Simulation summary

Task: estimate the DFT-HSE06 result for Li$_5$AlSe$_4$ in P-42m.
Answer: theoretical band gap 3.21 eV
Experiment gives Li5AlSe4 (monoclinic Li5GaS4-type, P21/m) a band gap of 3.65 eV (powder, diffuse reflectance spectroscopy).

Q: What does DFT-r2SCAN give for ZrTiCr$_2$Mn$_2$ in Imm2?
A: The maximum atomic magnetic moment μ$_{max}$ is 2.84 Bohr magnetons, the J$_s$ is 0.01 T and the abs(P(E$_F$)) is 7 %.

Task: estimate the DFT-r2SCAN result for LaNbO$_3$ in P2$_1$.
Answer: density 6.58 g/cm³, energy relative to competing phases -6 meV per atom and energy of cohesion 7.02 eV atom⁻¹

Q: What does DFT-r2SCAN give for SnMo2O6 in P21?
A: The density is 6.54 g/cm³, the energy relative to competing phases is 70 meV per atom and the energy of cohesion is 5.47 eV atom⁻¹.